r2SCAN predicts that the (104) surface of ZrNi2Si2 (I4/mmm) (no spin) has a specific surface energy of 1.98 J/m².
HSE06 gives GaLuN2 (Pna21, no. 33) a calculated Eg of 3.62 eV.
r2SCAN predicts that the (110) surface of CaNb2O6 (Pbcn) has a specific surface energy of 1.01 J/m².
When InSb (F-43m) is measured, the bulk modulus is 46.5 GPa (300 K, from single-crystal elastic constants). r2SCAN gives indium monoantimonide-I a B0 of 43 GPa.
r2SCAN predicts that PdK2O2 (Immm, no. 71) has an electronic part of the relative permittivity at the r²SCAN level of 4.03.
r2SCAN predicts that Y2Hf2O5S2 (I4/mmm) has a V/N of 16.4 Å^3/atom.
G₀W₀@r2SCAN (with r2SCAN's spin-orbit coupling added) predicts that zircon-type lutetium orthoarsenate has a calculated lowest direct energy gap at the G0W0 level including spin–orbit interaction of 7.09 eV and a calculated difference between the direct and fundamental band gaps (G0W0+SOC) of 0.09 eV.
Measurements on Al2GaN3 (alloy, P63mc) find a band gap of 4.87 eV (film, optical transmittance and reflectance). HSE06 gives Al2GaN3 (Cm, no. 8) a calculated Eg of 4.68 eV.
r2SCAN gives Sc3SeS2 (P63/mmc, no. 194) (spin-orbit: if heavy) a ρph(300 K) along the best-conducting direction (r2SCAN, SOC-corrected where applicable) of 55.50 μΩ·cm, a r2SCAN electrical resistivity anisotropy ratio (max/min, including any SOC correction) of 1.02, a r2SCAN Ziman electron-phonon resistivity at 77 K, SOC-corrected where applicable of 8.04 μΩ·cm, a phonon-limited TCR at room temperature (r2SCAN, including any SOC correction) of 0.369 % per K, a Drude relaxation time at room temperature (r2SCAN, with any spin-orbit correction) of 6.0 fs and a Drude plasma energy at the r2SCAN level, with any correction for the spin-orbit interaction of 3.79 eV.
r2SCAN+rVV10 predicts that MgCu2SiTe4 (I-4, no. 82) has a V/N of 27.4 Å^3/atom.
r2SCAN predicts that Zr4HfC4 (P-1, no. 2) has a net magnetic moment μ of 0.00 Bohr magnetons per atom.
HSE06 gives HgCu2SiTe3Se (Cm, no. 8) a calculated Eg of 0.72 eV.